DFT results

Task: estimate the r2SCAN result for orthorhombic nickel zinc nitride (Ni3ZnN) (Cmcm, orthorhombic).
Answer: density 8.31 g/cm³, cohesive energy 4.12 eV/atom and states at Fermi level 0.34 per eV per atom

Task: estimate the r2SCAN with independent particles and r2SCAN's gap, where absorption reaches 1 per μm result for Na2NiSe2 (Cmc21) (gap: own, wavelength: 589, thickness: 500) (remark: by direct transitions alone, 0.42 eV above the indirect gap).
Answer: photon energy at which absorption reaches 1 per μm 1.11 eV

Q: What does r2SCAN+rVV10 give for tetragonal sodium cadmium telluride (Na6CdTe4) (P-42m, tetragonal)?
A: The volume is 32.3 Å³/atom.

Q: What does phonons alone in r2SCAN, at 300 K give for alpha-ThSi2-type LaSi2?
A: The mean free path of electrons at 300 K in r2SCAN is 7.1 nm.

Task: estimate the r2SCAN result for hexagonal SrPt intermetallic (P63/mmc, hexagonal).
Answer: volume 27.5 Å³/atom

Task: estimate the r2SCAN result for hexagonal Hf6RuBi2 intermetallic (P-62m, hexagonal).
Answer: formation energy -0.31 eV/atom

Task: estimate the linear response in PBEsol result for trigonal gallium aluminum boride (GaAlB) (P-3m1, trigonal).
Answer: electron-phonon coupling λ 0.73

Task: estimate the r2SCAN+rVV10 result for orthorhombic ordered Cs0.5K0.5CuO (Amm2, orthorhombic).
Answer: density 3.92 g/cm³ and cohesive energy 3.66 eV/atom

Task: estimate the HSE06 result for alpha-Al2O3 (R-3c).
Answer: calculated band gap 8.10 eV
When it is measured, the band gap is 8.8 eV.

Q: What does PBE give for orthorhombic MgGaSbSe (Pmn21, orthorhombic)?
A: The net magnetic moment is 0.00 μB/atom.

Q: What does r2SCAN give for PtP2 (Pnnm)?
A: The volume is 16.1 Å³/atom.
Measurements on PtP2 (Pa-3) find a volume of 15.40 Å³/atom (diffraction).

Q: What does r2SCAN+rVV10 give for orthorhombic lead magnesium selenide (PbMgSe2) (Pmn21, orthorhombic)?
A: The lowest optical vibration is 42 cm⁻¹, the highest vibration at Γ, with the longitudinal shift is 286 cm⁻¹ and the total width of the hyperbolic ranges is 219 cm⁻¹.